Simulation summary

| Formula | Symmetry | Case | Functional | Remark | Result | measured |
|---|---|---|---|---|---|---|
| La3NTeSe | P21/m | (110) surface plane, film thickness 7.6 Å | DFT-LDA | - | theoretical band gap 0.0 eV | - |
| La6Pd12PtZn4 | Amm2 | middle pair | HSE | - | electronic DOS in a window of about ±0.4 eV centered on the Fermi energy 0.323 states/eV per atom | - |
| Pd8In | - | (110) film, about 12 Å thick ({100} on the underlying cubic axes), with Pt for the outermost Pd | GGA-PBEsol | - | E_vac − EF 5.7 eV | - |
| Ba3CaRu2O9 | P-3m1 | Hf substituting for Ba (site 1 of 2), 1 in 6 | r²SCAN | doubtful: the average over energy may be far from the value at the Fermi level itself, and can even change the other way | electronic DOS in a window of about ±0.4 eV centered on the Fermi energy 0.633 states/eV per atom | - |
| MoSi2-type Ti2Pd | I4/mmm | Si substituting for Ti, 1 in 18 | r2SCAN+SOC | doubtful: it includes the strain energy of another functional's geometry | substitution energy E_sub -0.4 eV | - |
| Hf3Ti4N7 | I4mm | C substituting for N (site 1 of 7), 7.14% C | GGA-PBEsol | - | electronic DOS in a window of about ±0.4 eV centered on the Fermi energy 0.366 states/eV per atom | - |
| NbZrHfN3 | P-6m2 | tin atom occupying a hafnium lattice site (Sn_Hf), substitution level 1/8 | HSE | - | substitution energy E_sub 6.5 eV | - |
| Au4Pt2Ca | I4/mmm | - | MACE-MPA-0 (machine-learned potential) | - | bulk modulus B0 117 GPa | - |
| Ga2In4P3As3 | P-4m2 | neutral arsenic vacancy (V_As) (next to 4 In), 24-atom cell, μi = μi(pure element) | vdW-DF-C09 | doubtful: it includes the strain energy of another functional's geometry | E_f 2.2 eV | - |
| HfGe4SiN8 | R3m | carbon atom occupying a nitrogen lattice site (C_N) (next to 1 Si), substitution level 1/32 | MACE-MPA-0 (machine-learned potential) | - | substitution energy E_sub 2.3 eV | - |
| Rb2TiBr6 | Fm-3m | Sb substituting for Ti, 1 in 4 | r²SCAN | - | a 10.63 Å; average distance from the impurity site to the 6 nearest atoms 2.688 Å; change in cell volume per atom 2.088 % | - |
| WSeTe | C2/m | sheet, 1 layer | HLE17 | - | theoretical band gap 0.0 eV | - |
| Sn5Ge7 | P2 | neutral tin vacancy (V_Sn) (site 2 of 4), simulation box of 24 atoms | HSE | - | electronic DOS in a window of about ±0.4 eV centered on the Fermi energy 0.206 states/eV per atom | - |
| Al3CuCoRhHf3 | P-6 | neutral hafnium vacancy (V_Hf), 27-atom cell, μi = μi(pure element) | HSE | doubtful: it includes the strain energy of another functional's geometry | E_f 3.8 eV | - |
| Bi3CuLa5 | P63/mcm | silver atom occupying a copper lattice site (Ag_Cu), substitution level 1/4 | GAM | - | electronic DOS in a window of about ±0.4 eV centered on the Fermi energy 1.403 states/eV per atom | - |
| Zr2CoGa | P21/m | (010) surface, 3.7 Å film | vdW-DF3-opt2 | - | E_vac − EF 4.1 eV | - |
| M-type LuTaO4 | C2/c | Te substituting for Lu, 1 in 4 | r²SCAN | - | substitution energy E_sub 10.6 eV | - |
| LiCN4H2O | P-1 | - | r2SCAN+D3(BJ) | doubtful | me* 4.96 m_0 | - |
| Rb2GeBr2I2 | I4/mmm | (100) surface, 13.6 Å film | PET-OMat-S+D3(BJ) (machine-learned potential) | - | specific surface energy 0.2 J m-2 | - |
| Co4ZrMg | F-43m | - | r²SCAN | - | a 6.867 Å | - |
| BaSI | C2/m | - | GGA-PBEsol | - | theoretical band gap 1.3 eV | - |
| SnCu3 | Pm-3m | (111) surface plane, film thickness 8.8 Å | HSE | - | theoretical band gap 0.0 eV | bulk SnCu3 (Cmcm): band gap 0 eV (metallic, no gap) |
| WC-type molybdenum monocarbide | - | silicon atom occupying a carbon lattice site (Si_C), substitution level 1/18 | r2SCAN+SOC | - | electronic DOS in a window of about ±0.4 eV centered on the Fermi energy 0.241 states/eV per atom | - |
| W3Si4 | I4/mmm | (100) surface, 7.9 Å film | GGA-PBEsol | - | electronic DOS in a window of about ±0.2 eV centered on the Fermi energy 0.562 states/eV per atom | - |
| CuSbSeTe | C2/m | - | HSEsol | - | theoretical band gap 0.8 eV | - |
| CuSrGe | P63/mmc | (11-20) surface plane, film thickness 8.3 Å | r²SCAN | - | electronic DOS in a window of about ±0.2 eV centered on the Fermi energy 0.876 states/eV per atom | - |
| NiIr3 | I4/mmm | (100) surface plane, film thickness 9.4 Å | GGA-PBEsol | - | electronic DOS in a window of about ±0.2 eV centered on the Fermi energy 1.428 states/eV per atom | - |
| Y6C3Br4Cl2 | P-1 | - | SG4 | doubtful: it includes the strain energy of another functional's geometry | ΔHf -1.4 eV/atom | - |
| InAuPd3 | Cmcm | (100) surface plane, film thickness 9.2 Å | DFT-LDA | - | electronic DOS in a window of about ±0.2 eV centered on the Fermi energy 0.546 states/eV per atom | - |
| ordered Ni5AlSe0.5S1.5 | Amm2 | - | mBEEF | - | electronic DOS in a window of about ±0.4 eV centered on the Fermi energy 0.499 states/eV per atom | - |
| cristobalite-type germanium dioxide | P41212 | lithium atom occupying a germanium lattice site (Li_Ge), substitution level 1/8 | PBEsol+D3 | - | net spin magnetic moment per cell 1 μ_B; maximum local spin moment 0.251 μ_B | - |
| TiGa | I41/amd | (001) surface, 19.2 Å film | HSE | - | theoretical band gap 0.0 eV | - |